Simulation summary

When neutral H in an interstitial position in magnesium tantalum nitride (MgTa2N4) in #63 (42-atom supercell, elemental reference states) is calculated with r2SCAN, the defect formation enthalpy ΔH_f is 0.12 eV.
We ran r2SCAN on In at the Nb position in D022 NbPd3 in #139 (1-in-9 replacement) and found that its lattice parameter along the a axis is 3.917 angstrom, its c is 8.002 angstrom, its mean dopant–neighbour distance over the 12 closest atoms is 2.835 angstrom and its relative change in mean atomic volume is 0.504 %.
When gadolinium scandium antimonide (GdScSb) in #129 is calculated with rMS-RPBEl, the DOS near E_F (about ±0.2 eV) is 0.638 states/eV per atom, the spin polarization around the Fermi energy is -32.35 % and the maximum atom-resolved spin moment is 7.003 μ_B.
When a (100)-oriented intermetallic ScZr2Co surface in #62 (9.2 Å thick) is calculated with r2SCAN, the workfunction is 3.50 eV.
When InGeI3 in #63 is calculated with PBEsol, the transverse acoustic velocity v_T in polycrystalline form is 1.387 km/s and the Debye temperature from elastic constants is 141.9 K.
We ran LDA on a (10-11)-oriented intermetallic La4InGa2 surface in #166 (13.4 Å thick) and found that its workfunction is 2.93 eV.
We ran PBEsol on a (10-10)-oriented intermetallic NiCuSn6 surface in #148 (8.9 Å thick) and found that its mean nearest-neighbor separation is 2.586 angstrom, its separation of the film's two opposite outermost atomic planes is 7.388 angstrom and its separation of the closest pair of atoms is 2.510 angstrom.
We ran rev-vdW-DF2 on a two-dimensional (2D) nanosheet of ScGeBiTe4 in #160 (N = 2 layers) (remark: doubtful) and found that its workfunction is 5.96 eV.
We ran HISS on the (110) surface plane of lanthanum oxide (La2O) in #123 (7.7 Å thick) (remark: doubtful) and found that its DOS near E_F (about ±0.2 eV) is 0.706 states/eV per atom.
When Se at the P position in In3NP2 in #44 (1-in-10 replacement) is calculated with r2SCAN+SOC (remark: doubtful: it includes the strain energy of another functional's geometry), the substitutional energy is -0.27 eV.
When the (010) surface plane of calcium zinc silicide (Ca3Zn2Si4) in #12 (8.2 Å thick) is calculated with r2SCAN+rVV10, the DOS near E_F (about ±0.2 eV) is 0.363 states/eV per atom.
We ran MACE-MPA-0 (machine-learned potential) on intermetallic MnCr3Ga2 in #38 and found that its bulk modulus is 128 GPa.
When ZrTiSi in P4/nmm is calculated with HSE06 (remark: doubtful: it includes the strain energy of another functional's geometry), the ΔE_f is -0.84 eV/atom.
We ran r2SCAN on a neutral K vacancy in CsK2ScP2O8 in P-3m1 (28-atom cell) and found that its cell spin magnetic moment is 1 μ_B and its maximum atom-resolved spin moment is 0.138 μ_B.
When O substituting for B (6-fold site) in Ru2B3 in P63/mmc (1 in 24) is calculated with r2SCAN, the DOS near E_F (about ±0.4 eV) is 0.356 states/eV per atom.
We ran OFR2 on Cu7Ge in Fm-3m (remark: doubtful) and found that its DOS near E_F (about ±0.4 eV) is 0.308 states/eV per atom.
When the (10-10) surface plane of iron cobalt silicide (FeCoSi) in #189 (5.1 Å thick) is calculated with HSE06, the net magnetization is 1.39 Bohr magnetons per atom.
When ordered Sn0.25Ge0.75 in #5 is calculated with PBEsol, the average volume per atom is 25.6 Å^3/atom.
We ran LDA on the (11-20) surface plane of magnesium titanium oxide (MgTi3O6) in #148 (10.3 Å thick) and found that its calculated direct band gap is 0.385 eV.
When Pb at the Mg position in magnesium ruthenium germanide (MgRu2Ge2) in #139 (1-in-5 replacement) is calculated with PBEsol, the substitutional energy is 1.26 eV.
When a neutral F vacancy in lithium fluoride (LiF) in #139 (-1.6% biaxial strain in the (001) plane, 32-atom supercell) is calculated with r2SCAN+D4, the calculated largest E_g near the Fermi energy is 6.284 eV and the calculated electronic gap between occupied and empty levels is 1.930 eV. Experiment gives undoped LiF (Fm-3m) an optical gap of 12.61 eV (at an unstated temperature).
We ran PBEsol on Mo at the Ru position (site 4 of 5) in intermetallic Ru5Co3 in #156 (with 20% molybdenum) and found that its DOS near E_F (about ±0.4 eV) is 1.054 states/eV per atom, its spin polarization around the Fermi energy is -7.22 %, its cell spin magnetic moment is 2.342 μ_B and its maximum atom-resolved spin moment is 1.435 μ_B.
When Ga at the Al position (site 2 of 2) in ZnAl2SeTe3 in #1 (with 25% gallium) is calculated with HSE06, the lattice parameter along the a axis is 5.945 angstrom, the b-axis lattice constant is 5.962 angstrom, the c is 7.132 angstrom, the mean dopant–neighbour distance over the 4 closest atoms is 2.590 angstrom and the relative change in mean atomic volume is -0.053 %.
We ran r2SCAN on a neutral O vacancy (2-fold site) in PrC3O6H3 in #160 (26-atom simulation cell) and found that its cell spin magnetic moment is 4 μ_B and its maximum atom-resolved spin moment is 1.857 μ_B.
We ran HSE06 on Te at the I position (site 1 of 2) in ordered Rb0.5K0.5SrI3 in #146 (1-in-18 replacement) and found that its lattice parameter along the a axis is 8.764 angstrom, its c is 22.55 angstrom, its mean dopant–neighbour distance over the 4 closest atoms is 3.549 angstrom and its relative change in mean atomic volume is 0.338 %.
We ran HSE06 on Hf3Ti2Sb3 in P63/mcm and found that its ΔE_f is -0.62 eV/atom.
When intermetallic VW5Mo6 in #71 is calculated with PET-OMAD-S (machine-learned potential), the ΔE_f is -0.04 eV/atom.
We ran HSE12s on iron gallium germanide (FeGaGe) in #70 and found that its DOS near E_F (about ±0.4 eV) is 0.343 states/eV per atom, its spin polarization around the Fermi energy is -13.33 % and its maximum atom-resolved spin moment is 2.792 μ_B.
We ran HSE03 on Rh2NiInB in P4/mmm and found that its average volume per atom is 13.0 Å^3/atom.
We ran PET-MAD-S 1.6 (machine-learned potential) on AuCu2In4 in C2/m and found that its bulk modulus is 72 GPa.
We ran MACE-MPA-0 (machine-learned potential) on lanthanum gold aluminum silicide (La3AuAl3Si2) in #189 and found that its elastic stiffness constant C44 is 64.00 GPa, its Poisson's ratio from the Hill-averaged bulk and shear moduli is 0.320, its longitudinal sound velocity v_l (polycrystalline) is 4.496 km/s, its transverse acoustic velocity v_T in polycrystalline form is 2.314 km/s and its Debye temperature from elastic constants is 274.8 K.
When a neutral La vacancy in LaVO4 in I41/a (48-atom cell) is calculated with WC, the cell spin magnetic moment is 2.993 μ_B and the maximum atom-resolved spin moment is 0.552 μ_B.